C11H10O3N2S (Cm): calculated and measured properties

Volume. Calculations give 9.5 Å³/atom with r²SCAN+rVV10. Experiment gives 10.10 Å³/atom (293 K, diffraction).